compound, symmetry, method, remark, result, experiment
zinc-blende GaAs, -, GFN1-xTB (tight binding), -, Voigt–Reuss–Hill shear modulus 29.83 GPa; E_Hill 75.94 GPa; elastic stiffness coefficient c11 83.80 GPa; elastic stiffness coefficient c12 41.63 GPa; elastic stiffness coefficient c44 37.64 GPa; polycrystalline Poisson's ratio ν (Hill average) 0.273, "shear modulus = 48.7 GPa, Young's modulus = 119 GPa (single crystal), C11 = 118.8 GPa (single crystal, 298 K, adiabatic), C12 = 53.5 GPa (293 K), C44 = 59.4 GPa (zinc blende, 300 K), Poisson's ratio = 0.24"
ordered ZnSe₀.₄Te₀.₆, Cm, SevenNet-0 (machine-learned potential), -, "Voigt–Reuss–Hill shear modulus 16.75 GPa; E_Hill 44.94 GPa; polycrystalline Poisson's ratio ν (Hill average) 0.342; speed of sound (longitudinal, polycrystalline) 3.618 km/s; isotropic aggregate VS 1.774 km/s; elastic Debye temperature θD 197.6 K", -
SrTiO₃, P4mm, rigid-ion Morse (force field), doubtful, Voigt–Reuss–Hill shear modulus 96.32 GPa; E_Hill 242.8 GPa; elastic stiffness coefficient c11 255.1 GPa; elastic stiffness coefficient c12 125.9 GPa; elastic stiffness coefficient c44 125.9 GPa; polycrystalline Poisson's ratio ν (Hill average) 0.261, "SrTiO3 (Pm-3m): Young's modulus = 285 GPa, Poisson's ratio = 0.232 (bulk); SrTiO3 (cubic perovskite, Pm-3m): shear modulus = 117 GPa"
CdHg₃Zn₂Se₆, P3m1, SevenNet-l3i5 (machine-learned potential), -, Voigt–Reuss–Hill shear modulus 14.25 GPa; E_Hill 38.75 GPa; elastic stiffness coefficient c11 63.59 GPa; elastic stiffness coefficient c12 38.08 GPa; elastic stiffness coefficient c13 32.36 GPa; elastic stiffness coefficient c33 82.35 GPa, -
Ru₃Co₂Ga₅, R3̄m, SevenNet-0 (machine-learned potential), -, Voigt–Reuss–Hill shear modulus 56.98 GPa; E_Hill 154.8 GPa; elastic stiffness coefficient c11 263.8 GPa; elastic stiffness coefficient c12 146.5 GPa; elastic stiffness coefficient c13 137.6 GPa; elastic stiffness coefficient c33 273.2 GPa, -
AlCu, P4/mmm, PET-OMAD-S (machine-learned potential), -, Voigt–Reuss–Hill shear modulus 45.46 GPa; E_Hill 120.7 GPa; elastic stiffness coefficient c11 168.0 GPa; elastic stiffness coefficient c12 105.8 GPa; elastic stiffness coefficient c13 92.31 GPa; elastic stiffness coefficient c33 142.5 GPa, AlCu (body-centred orthorhombic): Young's modulus = 138 GPa
ordered Sb₂S₀.₅Te₂.₅, Pm, PET-OMAD-S+D3(BJ) (machine-learned potential), -, Voigt–Reuss–Hill shear modulus 19.55 GPa; E_Hill 51.17 GPa, -
Ti₂NbCN₂, Imm2, PET-MAD-S 1.6 (machine-learned potential), -, "Voigt–Reuss–Hill shear modulus 146.2 GPa; E_Hill 369.1 GPa; polycrystalline Poisson's ratio ν (Hill average) 0.263; speed of sound (longitudinal, polycrystalline) 8.572 km/s; isotropic aggregate VS 4.864 km/s; elastic Debye temperature θD 741.3 K", -